First-principles data

Crystal & Space group & System & Functional & Remark & Volume [A^3/atom] & lab value \\
\hline
CsCl-type magnesium monoxide & - & pressure: 16 GPa & r2SCAN meta-GGA & - & 8.3 & MgO (Fm-3m) at ambient pressure: volume 9.35 Å³/atom (300 K, diffraction) \\
Zn2HgS2Te & Imm2, #44 & - & DFT (PBEsol) & - & 23.7 & - \\
Pb2Mo2NO5 & P4/mmm, #123 & - & HSE06 hybrid DFT & - & 12.5 & - \\
UMn2Ge2 & I4/mmm, #139 & - & r2SCAN meta-GGA & doubtful & 18.7 & volume 17.12 Å³/atom (diffraction) \\
ordered In0.5Ga0.5Bi & C2/m, #12 & - & DFT (PBEsol) & - & 27.1 & - \\
AuSn4 & I41/a, #88 & - & TM & - & 24.8 & AuSn4 (Aea2): volume 24.84 Å³/atom (diffraction) \\
AgAu3O4 & P-1 & P-1 order with 43% unlike pairs & r2SCAN meta-GGA & - & 15.5 & - \\
Se2S & P21 & at 2 GPa & PET-OMAD-S+D3(BJ) (machine-learned potential) & doubtful & 20.5 & - \\
ordered Ca0.5Sr0.5InCl3 & R3, #146 & - & AM05 & - & 32.0 & - \\
coesite (silicon(IV) oxide) & - & biaxially strained by +2% in the (100) plane & Vashishta (force field) & - & 12.2 & unstrained SiO2 (C2/c): volume 12.71 Å³/atom (diffraction) \\
HfZr2S5Te & P1, #1 & biaxially strained by +1% in the (001) plane & r2SCAN+D3(BJ) & - & 24.9 & - \\
TaW6 & C2/m & - & GFN1-xTB (tight binding) & - & 16.7 & - \\
TiO2 & Pnma & - & revTPSS & - & 17.1 & TiO2 (P42/mnm): volume 10.38 Å³/atom (diffraction) \\
ordered Mg0.5Zn0.5LaSn & Immm, #71 & - & PET-MAD-S 1.6 (machine-learned potential) & - & 27.6 & - \\
Zr4PtIn3 & P4/mmm & - & optPBE-vdW & - & 21.4 & - \\
Sn2GePb & P-6m2, #187 & - & SevenNet-0 (machine-learned potential) & - & 35.3 & - \\
Zr2SnS6 & P-3m1 & - & HSE06+D3 & - & 23.3 & - \\
alpha-tungstia & P4/ncc, #130 & uniaxial strain ε = +3.6% along [100] & DFT (PBEsol) & - & 14.1 & unstrained WO3 (P4/ncc): volume 13.74 Å³/atom (diffraction) \\
CuGaClBr3 & P1, #1 & - & r2SCAN meta-GGA & - & 28.7 & - \\
Y2HfZrRh12 & I4/mmm & - & DFT (PBEsol) & - & 15.3 & - \\
In2GaSe2S & P3m1, #156 & - & r2SCAN+D3(BJ) & - & 26.7 & - \\
BaPbHgO2I2 & Cm & - & vdW-DF-C09 & - & 26.6 & - \\
Pb7SnSe8 & Fm-3m, #225 & biaxially strained by -1% in the (001) plane & DFT (PBEsol) & - & 27.6 & - \\
C12H8O2S & C2/c & at 1.5 GPa & r2SCAN+D3(BJ) & - & 9.4 & C12H8O2S (C2/c) at ambient pressure: volume 10.61 Å³/atom (173 K, diffraction) \\
trigonal elemental selenium & - & - & HSE06+D3 & - & 29.7 & volume 27.10 Å³/atom (diffraction) \\
CdHg3Mg4S2Se6 & Cm & -2% uniaxial strain along [010] & PET-MAD-S 1.6 (machine-learned potential) & - & 26.9 & - \\
Cu3Au-type TiPt3 & - & uniaxial strain ε = -1% along [001] & HSE06 hybrid DFT & - & 14.9 & unstrained TiPt3 (Pm-3m): volume 14.80 Å³/atom (diffraction) \\
CaIn2CdCl6 & R3, #146 & - & r2SCAN meta-GGA & - & 28.8 & - \\
MoRu5 & Cmmm, #65 & biaxially strained by +1% in the (001) plane & r2SCAN meta-GGA & - & 14.1 & - \\
TaW7 & P4/mmm, #123 & biaxially strained by +1% in the (100) plane & DFT (PBEsol) & - & 16.1 & - \\
VRh & P4/mmm & -1% uniaxial strain along [100] & DFT-LDA & - & 12.9 & unstrained VRh (P4/mmm): volume 13.58 Å³/atom (diffraction) \\
ZrNbC & P-3m1, #164 & pressure: 10 GPa & DFT (PBEsol) & - & 14.3 & - \\